{"formula": "Cu2CdI4", "sg": "P-42m", "xc": "HSE06", "remark": "without LO-TO splitting", "top optical phonon [cm-1]": 140}
{"formula": "tetragonal Cd₃Mn₂SeTe₄", "sg": "I-4m2", "xc": "r²SCAN", "remark": "not the ground state; without LO-TO splitting", "top optical phonon [cm-1]": 193}
{"formula": "MgMn2NAs", "sg": "Cmcm", "xc": "r²SCAN", "remark": "doubtful: a missing or small moment may come from starting with too little spin, or none", "energy of formation [eV/atom]": -0.2}
{"formula": "cubic Mg₃BeSe₄", "sg": "P-43m", "xc": "r²SCAN", "energy of formation [eV/atom]": -1.3}
{"formula": "trigonal Hf₂Ta₃WC₆", "sg": "P-3m1", "xc": "PBEsol", "bulk modulus [GPa]": 318}
{"formula": "SrAg2S2", "sg": "P-3m1", "xc": "LDA", "remark": "doubtful: it includes the strain energy of another functional's geometry", "energy of formation [eV/atom]": -1.0}
{"formula": "AgScSe2", "sg": "I-42d", "xc": "PBEsol", "volume [Å³/atom]": 27}
{"formula": "cubic ScHfW₄", "sg": "F-43m", "xc": "PET-OMAD-S (machine-learned potential)", "lowest optical phonon at the zone centre (negative if imaginary) [cm⁻¹]": 125.5}
{"formula": "In2AlGaSe4", "sg": "I-42m", "xc": "HISS", "calculated band gap [eV]": 0.3}
{"formula": "orthorhombic Li₃Cl₂At", "sg": "Imm2", "xc": "HSE06", "lowest optical phonon at the zone centre (negative if imaginary) [cm⁻¹]": 58.98}
{"formula": "delafossite CuAlO₂", "sg": "R-3m", "case": "+2% isotropic strain within the (10-10) plane", "xc": "LDA", "remark": "without LO-TO splitting", "top optical phonon [cm-1]": 733, "experiment": "unstrained CuAlO2 (delafossite, R-3m): highest zone-centre phonon = 767 cm⁻¹ (powder, Raman spectroscopy)"}
{"formula": "trigonal LiIrSe₂", "sg": "P-3m1", "xc": "r²SCAN", "energy of formation [eV/atom]": -0.8}